Simulation summary

Calculations on K substituting for Ba (K_Ba) in Ba1 Se1 (P6₃/mmc) with the study of a defect (r²SCAN, against HSE06's band edges, with one trapped carrier's self-interaction removed) yield a mid-gap defect formation energy in the most favourable chemical-potential limit of -0.35 eV. With r²SCAN+rVV10, we obtain for Li2AgI3 (Cmc21) a ρ of 4.25 g cm⁻³ and a cohesive energy of 2.79 eV atom⁻¹. With r2SCAN, we obtain for the (010) surface of RbNb2O4 (Amm2) an electron work function of 3.5 eV. Calculations on Cu1 F3 (R-3c) with r2SCAN yield an enthalpy of formation of -1.7 eV atom⁻¹. With r2SCAN, we obtain for C1 N2 Na2 (C2/m) a ρ of 2.24 g cm⁻³, a formation energy with respect to competing phases of -161 meV per atom and a cohesive energy of 4.45 eV atom⁻¹. With r2SCAN, we obtain for WMo2Al8 (C2/m) a cell volume per atom of 15 Å^3/atom. With GW (G0W0@r²SCAN), we obtain for Se3 Te3 Th2 (Pm) (start: r²SCAN) a calculated energy gap of 1.3 eV. With r2SCAN, we obtain for Bi2O3 (P42/n) a cell volume per atom of 17 Å^3/atom. Experiment gives Bi2O3 (P-421c) a volume of 16.91 Å³/atom (diffraction). Calculations on NaLiPbPt2Ir4B7N7Te12 (P3) with HSE06 yield a calculated energy gap of 0.3 eV. Calculations on NaMgPO4 (Pnma) with HSE06 yield a calculated energy gap of 7.1 eV. Calculations on TaMo35N19 (Cm) with r2SCAN yield a density of states at the Fermi level of 0.429 per eV per atom. Calculations on Co2GaGe2 (P-3m1) with PBEsol yield a calculated energy gap of 0.0 eV. Calculations on double perovskite Sm₂NiMnO₆ with r²SCAN+U yield a degree of elongation of the equilibrium particle shape of 1.02, a flatness of the Wulff construction of 1.06, a percentage area of the main crystallographic form in the equilibrium habit of 34 %, a weighted surface energy of the Wulff shape of 1.56 J m-2, a formation energy ΔEf for a 5 nm crystallite of -2.695 eV atom⁻¹ and a sphericity of the equilibrium crystal shape of 0.92. With r²SCAN+rVV10, we obtain for Cu2CdSiTe2Se2 (Fmm2) a ρ of 5.70 g cm⁻³, a formation energy with respect to competing phases of 31 meV per atom and a cohesive energy of 3.40 eV atom⁻¹. With r²SCAN+rVV10, we obtain for F1 In1 O1 (P6₃mc) a G-modulus of 33 GPa and a modulus of elasticity of 91 GPa. With r2SCAN, we obtain for anticotunnite Mg₂Si a cell volume per atom of 20 Å^3/atom. As measured, Mg2Si (Fm-3m) has a volume of 21.34 Å³/atom (diffraction). With r²SCAN+rVV10, we obtain for the (10-2) surface of CoTe3 (P21/c) (no spin) an E_surf of 0.5 J m-2. With r²SCAN+U, we obtain for Fe8 O28 P7 V1 (P1) a cell volume per atom of 11 Å^3/atom. With r2SCAN, we obtain for N9 Sc1 Ti9 (P-1) a cell volume per atom of 10 Å^3/atom. With r2SCAN, we obtain for the Ge6 Ni1 Sc2(100) surface (Cmmm) (spin polarisation off) an electron work function of 4.4 eV. Calculations on CdI2-type SiS₂ with optB86b-vdW yield a cell volume per atom of 18 Å^3/atom. Experiment gives SiS2 (I-42d) a volume of 21.34 Å³/atom (diffraction). Calculations on the Sn2 Zr1(10-11) surface (P6₂22) with r2SCAN yield an E_surf of 1.1 J m-2. Calculations on Gd3 N1 O5 Si1 (Cmc2₁) with r2SCAN yield a calculated energy gap of 3.5 eV. Calculations on B6 Hf3 In2 Ta1 (P3m1) with r2SCAN yield a cell volume per atom of 13 Å^3/atom. With r²SCAN+rVV10, we obtain for the Li2 S3 Si1(100) surface (Cmc2₁) an ionization energy of 6.1 eV. Calculations on Sc4Hf2C4NBr (P-3m1) with r2SCAN yield a percentage area of the main crystallographic form in the equilibrium habit of 67 %, a degree of elongation of the equilibrium particle shape of 1, a sphericity of the equilibrium crystal shape of 0.64 and a formation energy ΔEf for a 5 nm crystallite of -1.036 eV atom⁻¹. Calculations on the Ca1 Hf7 O15(10-1) surface (P1) with r2SCAN yield an E_surf of 0.9 J m-2. Calculations on LiAl5S8 (F-43m) (no spin) with r²SCAN+rVV10 yield a ρ of 2.67 g cm⁻³ and a cohesive energy of 4.53 eV atom⁻¹. Measurements on Li0.5Al2.5S4 (alloy, spinel, Fd-3m) find a density of 2.65 g/cm³ (X-ray density). Calculations on As1 Bi1 Te3 (P2₁/m) with r²SCAN+rVV10 yield a cell volume per atom of 33 Å^3/atom. Calculations on Cu1 Fe2 (C2/m) with r2SCAN (remark: the magnetic order is undecided) yield a largest atomic magnetic moment of 2.85 μB, a magnetisation μ0M of 1.77 T, an abs(P(EF)) of 52 % and an energetic preference for ferromagnetism over the lowest-lying alternative ordering of 1 meV per magnetic atom. With r²SCAN+U, we obtain for Zn3V2O8 (Cmce) a G-modulus of 52 GPa and a modulus of elasticity of 138 GPa. With r²SCAN+rVV10, we obtain for La1 S3 Sb1 (P2₁/c) a magnetic moment of 0.0 μB per atom.